Calculated properties

According to DFT-HSE06, Sn2Ni3CoY4 (Cm) (ε_biax = -1.5% in the (010) plane, all other strains zero) has a calculated band-gap energy of 0.00 eV.

According to rVV10, C9H6FeO8 (P-1) (at 0.5 GPa) has a calculated band-gap energy of 2.23 eV.

According to DFT-HSE06, CdSnPbSe3 (P21/m) has a calculated band-gap energy of 1.31 eV.

According to GFN1-xTB (tight binding), GeSi2 (P-3m1) ((0001) biaxial strain, ε = -2.4%) has a calculated band-gap energy of 0.00 eV.

At the GAM level, Pd4TiHf2P4 (Pm) (uniaxial [001] strain of -2.25%) shows a calculated band-gap energy of 0.00 eV.

According to MS-B86bl, In3B4N4P3 (R3m) has a calculated band-gap energy of 0.00 eV.

At the DFT-PBEsol level, TaMnIr2 (P4/mmm) (spins up-up-down) shows a calculated band-gap energy of 0.00 eV.

According to DFT-r2SCAN, BaCuSeO6 (P312) (on the lattice of BaCuTeO6) has a calculated band-gap energy of 0.00 eV.

At the DFT (LDA) level, Mn2Pd3Ni (C2/m) (-2.4% uniaxial strain along [010]) shows a calculated band-gap energy of 0.00 eV.

At the optB86b-vdW level, P (Fmmm) (at 3 GPa) shows a calculated band-gap energy of 0.00 eV. When P (black phosphorus) at ambient pressure is measured, the band gap is 0.3 eV (layered).

At the DFT-HSE06 level, MgLi2I4 (Cmmm) shows a calculated band-gap energy of 4.41 eV.

According to vdW-DF3-opt1, In5Cu (P4/mmm) ((100) biaxial strain, ε = -1.5%) has a calculated band-gap energy of 0.00 eV.

According to DFT-r2SCAN, BaMgAg2As2O8 (P-3) (on the lattice of BaMgAg2V2O8) has a calculated band-gap energy of 2.31 eV.

According to DFT (LDA), Hg4Cd2S3Se3 (P3m1) has a calculated band-gap energy of 0.00 eV.

At the rev-vdW-DF2 level, AsSe2 (C2/m) shows a calculated band-gap energy of 0.48 eV.

At the DD-r²SCANH level, thortveitite-type magnesium pyroarsenate shows a calculated band-gap energy of 7.20 eV.

At the DFT-HSE06 level, B20 AlPt (P213) (uniaxial [001] strain of -2.4%) shows a calculated band-gap energy of 0.00 eV. Experiment gives unstrained AlPt (P213) a band gap of 0 eV (a metal, no gap).

At the DFT-HSE06 level, Pb4BeMgS6 (Cm) shows a calculated band-gap energy of 2.42 eV.

At the DFT-HSE06 level, Ru2MoNb3 (P4/mmm) shows a calculated band-gap energy of 0.00 eV.

At the DFT-PBEsol level, RuKO3 (P21/c) (ε_biax = +1% in the (001) plane, all other strains zero) (remark: doubtful: two programs disagree under PBEsol) shows a calculated band-gap energy of 0.14 eV.

At the DFT-PBEsol level, Ga2In2Te3S (Cm) (remark: doubtful: the cells may differ in a second way, such as a distortion that only some of them made, so their differences needn't come from the stated change) shows a calculated band-gap energy of 0.00 eV.

According to PBE0-1/3, Al4Ga2P3Sb3 (P-4m2) (P-4m2 atomic arrangement with 44% mixed pairs) has a calculated band-gap energy of 2.26 eV.

At the DFT-r2SCAN level, Ba5SnS6 (C2/m) (-1.5% biaxial strain in the (100) plane) shows a calculated band-gap energy of 2.11 eV.

According to DFT-HSE06, Ag2CaLi2Sb2 (R-3m) has a calculated band-gap energy of 0.00 eV.

At the DFT-HSE06 level, LaYO3 (lanthanum yttrium oxide) (R-3) (R-3 atomic arrangement with 56% mixed pairs) (remark: doubtful: a label or description may not fit the structure that was computed) shows a calculated band-gap energy of 5.61 eV.

According to PBEsol+SOC, W3Mo3Si2 (R32) has a calculated band-gap energy of 0.00 eV.

According to DFT-HSE06, a sheet of TiSn3Se8 (+1.5% uniaxial strain in its plane, at right angles to a shortest lattice vector) has a calculated band-gap energy of 0.51 eV.

At the DFT-r2SCAN level, TiCaN2 (P3m1) shows a calculated band-gap energy of 1.88 eV.

At the DFT-PBEsol level, Cu2GeS3 (copper germanium sulfide) (Cm) shows a calculated band-gap energy of 0.00 eV. Experiment gives Cu2GeS3 (Cc) a band gap of 1.65 eV (powder, 295 K, quantum-efficiency edge).

According to DFT (LDA), hexagonal GST-147 has a calculated band-gap energy of 0.22 eV. When GeSb4Te7 (amorphous) is measured, the optical gap is 0.5 eV (film, optical transmission).

According to DFT-HSE06, RhKSe2 (R-3m) (uniaxial [0001] strain of -1%) has a calculated band-gap energy of 1.83 eV.

At the DFT-HSE06 level, Zn2Cd2MgO5 (I-4m2) ((001) biaxial strain, ε = -0.8%) shows a calculated band-gap energy of 1.91 eV.